Calculated properties

hybrid DFT (HSE06) gives Dy3GaS6 (Cmc21) (remark: 4f levels left out) a calculated smallest direct gap of 3.07 eV. As measured, Dy3GaS6 (Cmc21) has a band gap of 2.8 eV (powder, optical absorption edge).
hybrid DFT (HSE06) gives CsTaB2O6 (Pmn21) a calculated smallest direct gap of 5.27 eV.